First-principles data

Calculations on TaNb3Se6 (Pm) with PBEsol yield a lattice constant a of 6.507 Å, a lattice constant b of 3.373 Å, a lattice constant c of 9.128 Å, a density of 7.963 g/cm³, a mean distance to the nearest neighbour of 2.563 Å and a β of the conventional cell of 103.6 °.

With PBE, we obtain for Hf2ZrNbO8 (P-4m2) (at 1.5 GPa) a lattice constant a of 3.584 Å, a lattice constant c of 10.35 Å, a density of 8.352 g/cm³, a mean distance to the nearest neighbour of 2.061 Å and a mean distance from the Nb site to its 4 nearest neighbours of 2.045 Å.

Calculations on sphalerite (ZnS) (under an applied pressure of 6 GPa) with PBE yield a lattice constant a of 5.318 Å, a density of 4.303 g/cm³, a mean distance to the nearest neighbour of 2.303 Å, a shortest distance from S to its first shell of neighbours of 2.303 Å, a longest distance from S to its first shell of neighbours of 2.303 Å and a change in volume of -7.167 %. Measurements on ZnS (F-43m) at ambient pressure find a = 5.41 Å (quoted from Landolt-Börnstein). Measurements on ZnS (cubic, F-43m) at ambient pressure find a density of 4.08 g/cm³.

With PBEsol, we obtain for CdZnS2 (Cm, monoclinic) (+0.5% [001] uniaxial strain) a lattice constant a of 13.05 Å, a lattice constant b of 3.916 Å, a lattice constant c of 6.914 Å, a density of 4.613 g/cm³, a mean distance to the nearest neighbour of 2.371 Å and a shortest distance from S to its first shell of neighbours of 2.317 Å.

With PBE+U, we obtain for Cr2SO6 (P42/mnm, tetragonal) a lattice constant a of 4.437 Å and a lattice constant c of 8.540 Å.

With PBEsol, we obtain for hexagonal WC (P-6m2) (-3% biaxial strain in the (0001) plane) a lattice constant a of 2.814 Å, a lattice constant c of 2.865 Å, a density of 16.55 g/cm³, a mean distance to the nearest neighbour of 2.166 Å, a shortest distance from W to its first shell of neighbours of 2.166 Å and a longest distance from W to its first shell of neighbours of 2.166 Å. In experiments on unstrained WC (P-6m2), the density is 15.6 g/cm³ (298 K). In experiments on unstrained WC (hexagonal, P-6m2), a = 2.9, c = 2.8 Å.

With PBE, we obtain for MgZnO2 (R3m, rhombohedral) (+2.4% [11-20] uniaxial strain) a lattice constant a of 3.259 Å, a lattice constant c of 15.84 Å, a density of 4.087 g/cm³, a mean distance to the nearest neighbour of 1.993 Å, a shortest distance from Zn to its first shell of neighbours of 2.003 Å and a longest distance from Zn to its first shell of neighbours of 2.020 Å.

With PBEsol, we obtain for rhombohedral Sb (R-3m) (-2% uniaxial strain along [11-20]) a lattice constant a of 4.335 Å, a lattice constant c of 11.11 Å, a density of 6.810 g/cm³, a mean distance to the nearest neighbour of 2.913 Å, a shortest distance from Sb to its first shell of neighbours of 2.913 Å and a longest distance from Sb to its first shell of neighbours of 3.299 Å. Measurements on unstrained Sb (arsenic structure, R-3m) find a = 4.31, c = 11.279 Å (299 K, X-ray diffraction). Measurements on unstrained Sb (α, R-3m) find a density of 6.68 g/cm³.

Calculations on Ta4NbC5 (I4/mmm, tetragonal) (under an applied pressure of 2 GPa) with PBE yield a lattice constant a of 3.159 Å, a lattice constant c of 22.33 Å, a density of 13.06 g/cm³, a mean distance to the nearest neighbour of 2.226 Å, a shortest distance from Nb to its first shell of neighbours of 2.234 Å and a longest distance from Nb to its first shell of neighbours of 2.244 Å.

Calculations on FeGa2Te4 (P-42m) (+1% biaxial strain in the (001) plane) with PBE yield a lattice constant a of 6.034 Å, a lattice constant c of 6.034 Å, a density of 5.333 g/cm³, a mean distance to the nearest neighbour of 2.626 Å, a shortest distance from Te to its first shell of neighbours of 2.599 Å and a longest distance from Te to its first shell of neighbours of 2.694 Å.

With PBEsol, we obtain for BaPbZr2O6 (Pmm2, orthorhombic) (+0.5% [001] uniaxial strain) a lattice constant a of 4.145 Å, a lattice constant b of 5.872 Å, a lattice constant c of 5.961 Å, a density of 7.129 g/cm³, a mean distance to the nearest neighbour of 2.162 Å and a shortest distance from Zr to its first shell of neighbours of 2.003 Å.

Calculations on K10N3I (P-6m2) (+2.4% uniaxial strain along [0001]) with PBEsol yield a lattice constant a of 10.34 Å, a lattice constant c of 5.564 Å, a density of 1.806 g/cm³, a mean distance to the nearest neighbour of 2.910 Å, a shortest distance from I to its first shell of neighbours of 4.007 Å and a longest distance from I to its first shell of neighbours of 4.007 Å.

Calculations on Ta3Ge4Si2 (C222, orthorhombic) with r2SCAN yield a lattice constant a of 4.911 Å, a lattice constant b of 8.505 Å, a lattice constant c of 6.680 Å, a density of 10.59 g/cm³, a mean distance to the nearest neighbour of 2.602 Å and a shortest distance from Ta to its first shell of neighbours of 2.619 Å.

Calculations on CoNiSi4 (C2/m, monoclinic) ((001)-plane biaxial strain: +1%) with LDA yield a lattice constant a of 12.57 Å, a lattice constant b of 3.788 Å, a lattice constant c of 6.449 Å, a density of 5.063 g/cm³, a mean distance to the nearest neighbour of 2.287 Å and a shortest distance from Co to its first shell of neighbours of 2.269 Å.

With r2SCAN, we obtain for Re3B (Cmcm, orthorhombic) a lattice constant a of 2.900 Å, a lattice constant b of 9.352 Å, a lattice constant c of 7.282 Å, a density of 19.15 g/cm³ and a mean distance to the nearest neighbour of 2.230 Å. In the lab, it shows a = 2.89, b = 9.313, c = 7.258 Å (diffraction, on the paper's own axes) and a density of 19.36 g/cm³ (orthorhombic, theoretical density from lattice).

With rev-vdW-DF2, we obtain for Sn2SiS4 (P21/c, monoclinic) (+3% [010] uniaxial strain) a lattice constant a of 8.151 Å, a lattice constant b of 8.496 Å, a lattice constant c of 11.10 Å, a density of 3.819 g/cm³, a mean distance to the nearest neighbour of 2.301 Å and a shortest distance from Sn to its first shell of neighbours of 2.704 Å. In the lab, unstrained Sn2SiS4 (monoclinic, P21/c) shows a density of 3.869 g/cm³ (X-ray density).

With PBEsol, we obtain for Sc3In2N5 (R-3m, rhombohedral) (+2% [0001] uniaxial strain) a lattice constant a of 3.210 Å, a lattice constant c of 39.96 Å, a density of 6.072 g/cm³, a mean distance to the nearest neighbour of 2.271 Å, a shortest distance from In to its first shell of neighbours of 2.316 Å and a longest distance from In to its first shell of neighbours of 2.320 Å.

With PBE, we obtain for NbNi3 (Pmmn, orthorhombic) ((001)-plane biaxial strain: -2%) a lattice constant a of 4.168 Å, a lattice constant b of 5.010 Å, a lattice constant c of 4.637 Å, a density of 9.226 g/cm³, a mean distance to the nearest neighbour of 2.500 Å and a shortest distance from Nb to its first shell of neighbours of 2.510 Å. As measured, NbNi3 (Pmmn) has a = 4.25, b = 5.11, c = 4.54 Å (diffraction, on the paper's own axes).

With PBE, we obtain for Sn3PO4F3 (R3, rhombohedral) ((0001)-plane biaxial strain: -0.5%) a lattice constant a of 12.26 Å, a lattice constant c of 4.733 Å, a density of 4.107 g/cm³, a mean distance to the nearest neighbour of 1.862 Å, a shortest distance from F to its first shell of neighbours of 2.116 Å and a longest distance from F to its first shell of neighbours of 2.321 Å. Experimentally, unstrained Sn3PO4F3 (R3) has a = 11.854, c = 4.627 Å (single crystal, 295 K, single-crystal X-ray diffraction).

Calculations on MnI2 (C2/m, monoclinic) with rev-vdW-DF2 yield a lattice constant a of 7.114 Å, a lattice constant b of 4.083 Å, a lattice constant c of 6.745 Å, a density of 5.233 g/cm³, a mean distance to the nearest neighbour of 2.876 Å and a β of the conventional cell of 90.19 °. When MnI2 (P-3m1) is measured, the density is 5.01 g/cm³.

With PBE, we obtain for hexagonal CsMgCl3 a lattice constant a of 7.447 Å, a lattice constant c of 6.259 Å, a density of 2.912 g/cm³, a mean distance to the nearest neighbour of 2.760 Å, a shortest distance from Cl to its first shell of neighbours of 2.518 Å and a longest distance from Cl to its first shell of neighbours of 2.518 Å. When it is measured, a = 7.269, c = 6.187 Å and the density is 3.07 g/cm³ (hexagonal, CsNiCl3 type, single crystal, directly measured density).

Calculations on BaSrScTaO6 (F-43m, cubic) with PBEsol yield a lattice constant a of 8.122 Å, a density of 6.779 g/cm³ and a mean distance to the nearest neighbour of 2.169 Å.

Calculations on Sn2Ge2STe3 (Cm, monoclinic) ((010)-plane biaxial strain: -2%) with PBE yield a lattice constant a of 7.541 Å, a lattice constant b of 4.320 Å, a lattice constant c of 14.00 Å, a density of 5.934 g/cm³, a mean distance to the nearest neighbour of 2.817 Å and a shortest distance from Sn to its first shell of neighbours of 2.744 Å.

With PBEsol, we obtain for MgCdZn2O4 (P3m1, trigonal) a lattice constant a of 3.316 Å, a lattice constant c of 10.82 Å, a density of 5.343 g/cm³ and a mean distance to the nearest neighbour of 1.991 Å.

With PBEsol, we obtain for GaAl4BN6 (P3m1, trigonal) a lattice constant a of 3.043 Å, a lattice constant c of 14.82 Å, a density of 3.807 g/cm³ and a mean distance to the nearest neighbour of 1.812 Å.

With r2SCAN, we obtain for SrZn2Ge2 (I4/mmm, tetragonal) ((001)-plane biaxial strain: +2%) a lattice constant a of 4.474 Å, a lattice constant c of 10.38 Å, a density of 5.813 g/cm³, a mean distance to the nearest neighbour of 2.733 Å, a shortest distance from Sr to its first shell of neighbours of 3.406 Å and a longest distance from Sr to its first shell of neighbours of 3.426 Å. In the lab, unstrained SrZn2Ge2 (I4/mmm) shows a = 4.37, c = 10.61 Å.

With r2SCAN, we obtain for ZrTi5N6 (C2/m, monoclinic) ((001)-plane biaxial strain: -1%) a lattice constant a of 5.223 Å, a lattice constant b of 9.050 Å, a lattice constant c of 5.304 Å, a density of 5.816 g/cm³, a mean distance to the nearest neighbour of 2.099 Å and a shortest distance from N to its first shell of neighbours of 2.073 Å.

Calculations on SnWO5 (Pmn21, orthorhombic) (+1.6% [001] uniaxial strain) with PBE yield a lattice constant a of 3.795 Å, a lattice constant b of 3.882 Å, a lattice constant c of 13.88 Å, a density of 6.213 g/cm³, a mean distance to the nearest neighbour of 1.903 Å and a shortest distance from W to its first shell of neighbours of 1.794 Å.

Calculations on Mg2ZnO3 (P-3m1, trigonal) ((11-20)-plane biaxial strain: +1%) with PBEsol yield a lattice constant a of 3.015 Å, a lattice constant c of 7.381 Å, a density of 4.666 g/cm³, a mean distance to the nearest neighbour of 2.112 Å, a shortest distance from Mg to its first shell of neighbours of 2.103 Å and a longest distance from Mg to its first shell of neighbours of 2.135 Å.

With r2SCAN, we obtain for berthierite (FeSb2S4) (Pnma, orthorhombic) ((001)-plane biaxial strain: +1.2%) a lattice constant a of 11.43 Å, a lattice constant b of 3.687 Å, a lattice constant c of 13.69 Å, a density of 4.922 g/cm³, a mean distance to the nearest neighbour of 2.369 Å and a shortest distance from Fe to its first shell of neighbours of 2.253 Å. When FeSb2S4 (Pnma) is measured, a = 11.401, b = 3.758, c = 14.148 Å (diffraction, on the paper's own axes). When unstrained FeSb2S4 (berthierite, Pnma) is measured, the density is 4.64 g/cm³.

With PBE+U, we obtain for Gd2Mn3Sb4S12 (Cm, monoclinic) a lattice constant a of 19.99 Å, a lattice constant b of 3.867 Å, a lattice constant c of 14.90 Å and a β of the conventional cell of 126.8 °.

Calculations on InGaSe2 (P-6m2) with rev-vdW-DF2 yield a lattice constant a of 3.916 Å, a lattice constant c of 16.54 Å, a density of 5.179 g/cm³, a mean distance to the nearest neighbour of 2.566 Å and a shortest distance from Ga to another atom of 2.458 Å.